Calculated properties

| Formula | Symmetry | System | Functional | Remark | Result | experiment |
|---|---|---|---|---|---|---|
| hexagonal ordered Ge0.75Si0.25 | #187 | point defect As_Ge (site 1 of 3), 1/24 substitution | LDA | - | substitution energy 0.37 eV | - |
| L12 Fe3Ga | #221 | (111)-oriented surface, thickness t = 8.3 Å | PBEsol | - | workfunction 4.94 eV | - |
| monoclinic Hg3O2Cl2 | #14 | - | PBE | - | volume 21.0 Å3/atom | volume = 19.60 Å³/atom (diffraction) |
| Sr2HfSnO6 | C2/m | neutral O vacancy (3-fold site), 30-atom cell, from the pure elements | MACE-MPA-0 (machine-learned potential) | - | formation energy E_f 5.12 eV | - |
| trigonal AlInGaB3N3P3 | #143 | - | PET-OMat-S+D3(BJ) (machine-learned potential) | - | Hill shear modulus 96.79 GPa; Hill-averaged Young's modulus 239.4 GPa; Γ-point frequency of the computational cell's topmost phonon branch 891.7 cm-1; enthalpy of mixing ΔH_mix from the P31m end members Al2GaB3N3P3 and In2GaB3N3P3 -8.560 meV atom⁻¹ | - |
| tetragonal RbCu4S3 | #123 | point defect Te_S (8-fold site), 1/12 substitution | r²SCAN | doubtful: it includes the strain energy of another functional's geometry | substitution energy 0.62 eV | - |
| monoclinic ordered Si0.75Ge0.25O2 | #5 | - | PBEsol | - | orientationally averaged effective hole mass (harmonic average) 2.342 m_0 | - |
| orthorhombic SrMgF4 (strontium magnesium tetrafluoride) | #36 | (010)-oriented surface, thickness t = 22.1 Å | PBE0@PBE | - | ionization energy 10.16 eV | - |
| monoclinic ordered Hf0.5Zr0.5S2 | #12 | point defect Bi_Zr, 16.7% Bi-doped | rev-vdW-DF2 | - | calculated largest Eg near the Fermi energy 0.908 eV; calculated highest occupied to lowest unoccupied eigenvalue gap 0.000 eV | - |
| trigonal Sr2Br2ClI | #156 | - | PET-OMAD-S (machine-learned potential) | - | heat of formation -2.02 eV/atom | - |
| trigonal Hf2TiC3 | #164 | point defect Mn_Ti, 1/4 substitution | r2SCAN+rVV10 | - | electronic density of states near the Fermi level (within about 0.4 eV) 0.124 states/eV per atom; spin polarization near EF -5.16 %; total magnetization of the cell 2.818 μB; largest local spin magnetic moment μ_spin 2.890 μB | - |
| InGaS3 | R3c | - | PBE | - | heat of formation -0.50 eV/atom | - |